Computed values

| Compound | Space group | System | Theory | Remark | Result | expt. |
|---|---|---|---|---|---|---|
| K2Sb4S7 | C2/c, No. 15 | - | r2SCAN | - | lattice constant a 10.20 Å; lattice constant b 8.060 Å; lattice constant c 17.76 Å; β of the conventional cell 94.69 ° | a = 10.13, b = 7.95, c = 17.63 Å (crystal structure determination, on the paper's own axes) |
| HfMgCaGe2 | Cmmm, No. 65 | - | PET-OMat-S (machine-learned potential) | - | formation energy -0.47 eV per atom | - |
| CoFe4 | C2/m, No. 12 | - | LDA | doubtful: it includes the strain energy of another functional's geometry | formation energy -0.01 eV per atom | - |
| SnSi2CGe2 | I-4m2 | - | WC | doubtful | density of states within about 0.2 eV of the Fermi level 0.314 states/eV per atom | - |
| Zn2Hg2S3Se (11-20) | P3m1, No. 156 | 6.1 Å film | PBE | - | mean distance to the nearest neighbour 2.389 Å; distance between the film's outermost nuclei 4.583 Å; shortest distance between two atoms 2.268 Å | - |
| Ta2ZrC3 (010) | Pmmn, No. 59 | 9.1 Å film | PBE | - | work function 3.44 eV | - |
| Zn2Mg3O5 (100) | C2/m, No. 12 | 4.3 Å film | TPSS | doubtful: it includes the strain energy of another functional's geometry | surface energy 2.68 J/m² | - |
| orthorhombic germanium(II) selenide | - | sheet, 3 layers | HSE06@PBE | - | theoretical band gap 1.39 eV | GeSe (Pnma): band gap = 1.26 eV (nanostructure, 4 layers, diffuse reflectance) |
| GaRhNb2 (110) | Pmmm, No. 47 | 6.9 Å film | PBE | - | density of states within about 0.2 eV of the Fermi level 0.800 states/eV per atom | - |
| MoSeTe | P3m1, No. 156 | - | PET-OMAD-S (machine-learned potential) | doubtful: it includes the strain energy of another functional's geometry | formation energy -0.46 eV per atom | - |
| BaSrFe4P3Br3 | Amm2 | - | LDA | - | magnetic moment 0.77 μB per atom | - |
| periclase (magnesium monoxide) | - | (110) slab, 10.5 Å film | PBE | - | ionization energy 4.65 eV | MgO (Fm-3m): ionisation energy = 6.7 eV (MIES) |
| TiWN2 (10-10) | P-3m1, No. 164 | 9.8 Å film | PBE | - | surface energy 1.20 J/m² | - |
| MgBe4SSe4 | Imm2 | Sb substituting for S, 1 in 5 | PBEsol | - | net spin moment of the cell 1 μB; largest spin moment on one atom 0.153 μB | - |
| lithium vanadium oxyfluoride | - | (100) film, about 9 Å thick (on the ordered crystal's own axes), with Ni for the outermost V | LDA | - | magnetic moment 0.16 μB per atom | - |
| MgCaSiCO6 | R3, No. 146 | - | LDA | - | electron effective mass 0.75 electron masses | - |
| CuAgCo2 | Cm, No. 8 | - | EAM (force field) | - | shear modulus (Hill average) 39.67 GPa; Young's modulus (Hill average) 108.7 GPa; Poisson's ratio (Hill average) 0.370; longitudinal speed of sound in a polycrystal 4.582 km/s; transverse speed of sound in a polycrystal 2.080 km/s; elastic Debye temperature 296.2 K | - |
| Sc2CN | P4/mmm | - | optB88-vdW | - | density of states within about 0.4 eV of the Fermi level 0.440 states/eV per atom; energy of mixing from ScN and ScC in the Fm-3m structure 33.04 meV/atom | - |
| FeNiB | Fmmm | (110) surface, 5.3 Å film | LDA | - | magnetic moment 0.81 μB per atom | - |
| 2H-stannic sulfide | P-3m1, No. 164 | sheet, 3 layers | PBE+D3(BJ) | - | ionization energy 6.66 eV | SnS2 (P-3m1): ionisation energy = 6.44 eV (single crystal, 300 K, slight surface contamination, possible band bending, XPS) |
| NiPtSi (100) | I-4m2, No. 119 | 9.7 Å film | r2SCAN | - | work function 5.10 eV | - |
| HfPtSi2 | Pmn21 | - | PBEsol | - | density of states within about 0.2 eV of the Fermi level 0.302 states/eV per atom | - |
| SnCs2Br3Cl3 | Fmm2, No. 42 | - | PBEsol | - | formation energy -1.50 eV per atom | - |
| zinc-blende SiGe (110) | F-43m, No. 216 | 11.7 Å film, hydrogen-capped | PBE0@PBE | - | electron affinity 2.93 eV | - |